Task: estimate the r2SCAN meta-GGA result for double perovskite Cs$_{2}$NaFeCl$_{6}$ (No. 225).
Answer: maximum on-site magnetic moment 4.01 Bohr magnetons, saturation magnetization 0.00 T and energy by which FM order is favored over the best competing order -6 meV per magnetic atom
In the lab, Cs2NaFeCl6 (Fm-3m) shows an ordered moment of 3.4 μB (for Fe, 1.5 K, neutron powder diffraction).

Task: estimate the r2SCAN meta-GGA result for Zr$_{6}$Co$_{23}$ intermetallic (No. 225) (remark: the magnetic order is undecided).
Answer: maximum on-site magnetic moment 2.15 Bohr magnetons, saturation magnetization 1.02 T and absolute spin polarisation at the Fermi level 23 %

Task: estimate the HSE06 hybrid DFT result for Bi2TcO5 (C2/c).
Answer: maximum on-site magnetic moment 1.71 Bohr magnetons, saturation magnetization 0.00 T and energy by which FM order is favored over the best competing order -47 meV per magnetic atom

Task: estimate the r2SCAN meta-GGA result for EuPdPt intermetallic (No. 63).
Answer: maximum on-site magnetic moment 6.82 Bohr magnetons, saturation magnetization 1.39 T, absolute spin polarisation at the Fermi level 69 % and energy by which FM order is favored over the best competing order 25 meV per magnetic atom

Task: estimate the r²SCAN+rVV10 result for Cs$_{3}$MnCl$_{5}$ (cesium manganese chloride) (No. 193).
Answer: maximum on-site magnetic moment 4.50 Bohr magnetons, saturation magnetization 0.00 T and energy by which FM order is favored over the best competing order -6 meV per magnetic atom

Q: What does r²SCAN+rVV10 give for MoCl3 (P-62m)?
A: The maximum on-site magnetic moment is 1.75 Bohr magnetons and the saturation magnetization is 0.00 T.

Task: estimate the r²SCAN+U result for Li2Fe2(PO4)(P2O7) (Amm2).
Answer: maximum on-site magnetic moment 3.77 Bohr magnetons, saturation magnetization 0.00 T and energy by which FM order is favored over the best competing order -6 meV per magnetic atom

Task: estimate the r2SCAN meta-GGA result for Sr$_{2}$MnSnO$_{6}$ (strontium manganese tin oxide) (No. 148).
Answer: maximum on-site magnetic moment 2.49 Bohr magnetons, saturation magnetization 0.00 T and energy by which FM order is favored over the best competing order -4 meV per magnetic atom

Q: What does r2SCAN meta-GGA give for GdPt$_{2}$Sn intermetallic (No. 194)?
A: The maximum on-site magnetic moment is 7.06 Bohr magnetons, the saturation magnetization is 1.02 T, the absolute spin polarisation at the Fermi level is 5 % and the energy by which FM order is favored over the best competing order is 1 meV per magnetic atom.

Task: estimate the r²SCAN+U+rVV10 result for NiMn$_{12}$Cl$_{20}$F$_{6}$ (No. 147).
Answer: maximum on-site magnetic moment 4.24 Bohr magnetons, saturation magnetization 0.82 T and energy by which FM order is favored over the best competing order -10 meV per magnetic atom

Task: estimate the r2SCAN meta-GGA result for Zr$_{3}$V$_{5}$Co intermetallic (No. 74) (remark: the magnetic order is undecided).
Answer: maximum on-site magnetic moment 1.17 Bohr magnetons, saturation magnetization 0.11 T and absolute spin polarisation at the Fermi level 17 %

Q: What does r2SCAN meta-GGA give for spinel ZnFe2O4 (Fd-3m)?
A: The maximum on-site magnetic moment is 3.90 Bohr magnetons, the saturation magnetization is 0.00 T and the energy by which FM order is favored over the best competing order is -34 meV per magnetic atom.
When ZnFe2O4 (Fd-3m) is measured, the ordered moment is 4 μB (spinel, for Fe, extrapolated to 0 K). When ZnFe2O4 (cubic spinel, Fd-3m) is measured, the saturation magnetisation is 0.289 T (film, nanostructure, 298 K, as-sputtered in 27 mTorr O2, nanocrystalline, cation-disordered).